Calculated properties

According to DFT-PBEsol, orthorhombic Ga₄AlP₄Sb in Imm2 (-3% biaxial strain in the (001) plane) has a lowest q = 0 optical phonon frequency ν_opt (minus sign if imaginary) of 51.21 cm-1.

At the rVV10 level, Mo4S3SeTe4 in P3m1 (+1.6% biaxial strain in the (0001) plane) shows a strain energy of 6.098 meV atom⁻¹ and an average in-plane stress (tensile positive) of 2.619 GPa.

At the DFT-r2SCAN level, BaRh3Ge2 in P6/mmm shows a heat of formation of -0.71 eV per atom.

According to DFT-HSE06, tetragonal NbZn₂Ga in P4/mmm has a density of states within about 0.2 eV of the Fermi energy of 0.182 states/eV per atom, an average vF of 8.592 10⁵ m/s, a VRH shear modulus G of 89.08 GPa, a VRH Young's modulus of 218.8 GPa, a C11 of 249.2 GPa and a C12 of 87.07 GPa.

At the DFT-PBEsol level, HfTiNb2Ge2 in I4mm shows a K0 of 158 GPa.

According to MACE-MPA-0+D3(BJ) (machine-learned potential), monoclinic Sb₂OSe₂ in C2/m has a VRH shear modulus G of 14.05 GPa, a VRH Young's modulus of 35.63 GPa and a polycrystalline Poisson's ratio ν (Hill average) of 0.268.

At the DFT-r2SCAN level, hexagonal Nb₃GaC₂ in P6₃/mmc shows a cell volume per atom of 13.3 Å³ per atom.

According to DFT-PBEsol, cubic ZrAgCu₄ in F-43m has a lowest q = 0 optical phonon frequency ν_opt (minus sign if imaginary) of 116.4 cm-1.

According to vdW-DF-C09, rhombohedral LaFBrI in R3m (remark: without LO-TO splitting) has a highest phonon wavenumber at q = 0 (without LO–TO splitting) of 313 cm-1.

At the rVV10 level, A15 V3Ge in Pm-3n (-1% uniaxial strain along [001]) shows a density of states within about 0.2 eV of the Fermi energy of 1.556 states/eV per atom, a strain energy of 0.643 meV atom⁻¹ and a σ_uniaxial (tensile > 0) of -1.656 GPa.

At the DFT (LDA) level, LiBiS2 in R-3m (-1.5% biaxial strain in the (0001) plane) shows a cell volume per atom of 19.8 Å³ per atom.

At the PET-OMAD-S (machine-learned potential) level, trigonal LiYS₂ in P-3m1 shows a K0 of 46 GPa.

According to rVV10, orthorhombic Mo₃Rh₅ in Amm2 (remark: doubtful: the average over energy may be far from the value at the Fermi level itself, and can even change the other way) has a density of states within about 0.2 eV of the Fermi energy of 0.909 states/eV per atom.

At the DFT-HSE06 level, monoclinic RbNaI₂O₆ in Pm shows a calculated band gap of 4.13 eV.

According to DFT (LDA), TiCuZnAl in Pmmm has a heat of formation of -0.31 eV per atom.

According to MACE-MPA-0 (machine-learned potential), orthorhombic Nb₃B₄ in Immm has a cell volume per atom of 10.6 Å³ per atom. Measurements on it find a volume of 10.97 Å³/atom (diffraction).

At the DFT-PBEsol level, cubic NiIr₇ in Fm-3m shows a K0 of 361 GPa.

According to DFT-r2SCAN, trigonal LaY₂NC₂ in P-3m1 has a density of states within about 0.2 eV of the Fermi energy of 1.040 states/eV per atom.

According to DFT-HSE06, monoclinic AlB₃N₃P in Cm has a calculated band gap of 1.53 eV.

According to r2SCAN+SOC, Ba2SiS4 in P21/m has a calculated band gap of 3.56 eV.

At the r2SCAN+D3(BJ) level, ZrSe5 in Cmcm (-2.4% uniaxial strain along [001]) shows a longest Zr–neighbour distance in the first coordination sphere of 2.750 Å and a mean lateral strain ε_lat of 0.435 %.

At the r2SCAN+SOC level, cubic La₂AgCu in Fm-3m shows a cell volume per atom of 26.1 Å³ per atom.

At the LDA+U level, cubic K₂ZrTeO₆ in Fm-3m shows a polycrystalline Poisson's ratio ν (Hill average) of 0.233, a longitudinal sound speed in the polycrystalline material of 7.992 km/s, a polycrystalline transverse sound velocity of 4.718 km/s and a Debye temperature (elastic) of 668.6 K.

At the DFT-PBEsol level, InB4NAs4 in R3m shows a cell volume per atom of 14.0 Å³ per atom.

At the DFT-r2SCAN level, ε-Ag₃Sn in Pmmn (-2% biaxial strain in the (001) plane) shows a longest Ag–neighbour distance in the first coordination sphere of 3.114 Å and an ε⊥ (normal to the (001) plane) of 2.699 %.

According to TM, rhombohedral LaPd₂Al in R-3m has a cell volume per atom of 20.4 Å³ per atom.

At the HSEsol level, C54 titanium disilicide (+2.4% uniaxial strain along [100], other dimensions held) shows a calculated band gap of 0.00 eV. Experimentally, unstrained TiSi2 (face-centred orthorhombic, Fddd) has a band gap of 0 eV (a metal, no gap).

According to r2SCAN+D3(BJ), 1T-titanium disulfide (+2.25% shear strain between [11-20] and [1-100]) has a density of states within about 0.2 eV of the Fermi energy of 0.069 states/eV per atom, a strain energy of 1.897 meV atom⁻¹ and a shear stress of 1.397 GPa.

At the DFT-PBEsol level, cubic Cr₇Ge in Pm-3 (+1% biaxial strain in the (001) plane, other dimensions held) (remark: without LO-TO splitting) shows a highest phonon wavenumber at q = 0 (without LO–TO splitting) of 318 cm-1.

At the HLE17 level, WNiCuAl in F-43m shows a density of states within about 0.2 eV of the Fermi energy of 1.107 states/eV per atom and an average vF of 2.312 10⁵ m/s.

At the HSE06+D3(BJ) level, triclinic YTiBr₂Cl₄ in P1 shows a net magnetization of 0.12 μB/atom.

According to DFT-PBEsol, tetragonal PtAu₂Zn in P4/mmm (on the lattice of NiAu2Zn) has a ρ0λ along c of 23.88 10⁻¹⁶ Ω m².